crystal & symmetry & case & functional & result & observed \\
\hline
tungsten disilicide & Fm$\bar{3}$m & - & PBEsol+SOC & density of states within about 0.2 eV of the Fermi level 0.684 states/eV per atom; mean Fermi velocity 4.868 10⁵ m/s & - \\
Li$_2$MgIn & Fm$\bar{3}$m & - & rev-vdW-DF2 & formation energy -0.24 eV/atom & - \\
SrGaGeH & P3m1 & biaxially strained by -1% in the (10$\bar{1}$0) plane & PBE & lattice constant c 4.978 Å; density 4.924 g/cm³; mean distance to the nearest neighbour 2.151 Å; shortest distance from H to its first shell of neighbours 1.798 Å; longest distance from H to its first shell of neighbours 1.798 Å; strain normal to the (10-10) plane 0.466 % & - \\
In5P3As2 & I-4m2 & - & HSE06 & calculated smallest direct gap 0.741 eV & In5P3As2 (alloy, F-43m): band gap 0.93 eV (film, 4 K, photoluminescence) \\
Ge4SSe2Te & Pm & (001) in-plane biaxial strain of -1.5% & PBE0@PBE & calculated smallest direct gap 1.788 eV & - \\
pyrargyrite silver thioantimonite & - & biaxially strained by +1.2% in the (0001) plane & PBEsol & calculated smallest direct gap 0.774 eV & - \\
selenium & R$\bar{3}$ & - & r²SCAN+D3(BJ) & energy relative to the P21/c structure 6.41 meV/atom & - \\
ZrSnSe4 & Imma & - & PBE & volume 27.7 Å³/atom & - \\